Computed values

According to DFT (r2SCAN), Sr3LuTa7O22 (space group P312) has a volume of 13 Å³ per atom.
At the DFT-PBE level, cesium trifluorostannate (CsSnF3) (space group R3m) shows a net moment of 0.0 μB per atom.
At the DFT (r2SCAN) level, Zr3GeO8 (space group I-42m) shows a volume of 11 Å³ per atom. As measured, it has a volume of 10.91 Å³/atom (diffraction).
According to r2SCAN+rVV10, TaPO2N2 (space group Cmcm) has a density of 6.68 g/cm³, an energy above competing phases of 52 meV/atom and a cohesive energy of 6.31 eV/atom.
According to DFT (r2SCAN), CsMoSe2 (space group Immm) has a net moment of 0.0 μB per atom.
At the r2SCAN+rVV10 level, BaAl4Te7 (space group Pmn21) shows an energy of formation of -0.8 eV per atom.
According to DFT (r2SCAN), RbIn2SbO6 (space group C2/m) has a density of 4.85 g/cm³, an energy above competing phases of 30 meV/atom and a cohesive energy of 4.28 eV/atom.
At the DFT (r2SCAN) level, Mn3Co6Ge2Si (space group P-3m1) shows a volume of 11 Å³ per atom.